Np (P4/nmm), (001) in-plane biaxial strain of +2.4% | r2SCAN+SOC | density of states within about 0.2 eV of the Fermi energy: 2.667 states/eV per atom | Fermi velocity averaged over the Fermi surface: 1.558 10⁵ m/s | avg. in-plane stress (+ = tension): 9.338 GPa
InAl5As4Bi2 (P3m1) | DFT (PBEsol) (remark: without LO-TO splitting) | highest Γ-point phonon frequency: 343 cm⁻¹
Mo2Co3Al (P63/mmc) | r2SCAN meta-GGA | formation energy per atom: -0.04 eV/atom
TiNi3 (P21/m) | MACE-MPA-0 (machine-learned potential) | bulk modulus B: 169 GPa
Al2Cr2C3 (C2/m) | SevenNet-l3i5 (machine-learned potential) | bulk modulus B: 143 GPa
Ca2Nb2O7 (C2/m), (001) in-plane biaxial strain of -1% | r2SCAN meta-GGA (remark: doubtful) | hole conductivity effective mass (directional harmonic mean): 1.891 m0
KCN (R3m), under an applied pressure of 5 GPa | HSE06 hybrid DFT | volume per atom: 16.7 Å3/atom
Y3CoGaS7 (P63), AFM stacking of FM (0001) layers | DFT (PBEsol) | volume per atom: 19.3 Å3/atom
AlAuB4 (P6/mmm), under an applied pressure of 6 GPa | MS2 | volume per atom: 9.1 Å3/atom
C4Cl3CoO4Ge (R3) | rVV10 | bulk modulus B: 11 GPa
Cr2B3 (Cmcm), uniaxial strain ε = -1% along [010] | SevenNet-l3i5 (machine-learned potential) | volume per atom: 7.8 Å3/atom [lab value: unstrained Cr2B3 (Cmcm): volume = 8.10 Å³/atom (diffraction)]
In6AlGaPtO8 (F-43m) | B3PW91 | calculated band gap Eg: 2.08 eV
Ta2NiAs (P21/m) | r2SCAN meta-GGA | volume per atom: 15.2 Å3/atom
Cu2VGaO4 (P-6m2) | MACE-MPA-0 (machine-learned potential) | bulk modulus B: 136 GPa
Co3PdNi2 (Amm2) | EAM (force field) (remark: without LO-TO splitting) | highest Γ-point phonon frequency: 292 cm⁻¹
MnNi6Ga (P4/mmm) | rMS-RPBEl | density of states within about 0.2 eV of the Fermi energy: 0.588 states/eV per atom | degree of spin polarisation around EF: -20.32 % | max. atomic spin moment ms: 3.411 μ_B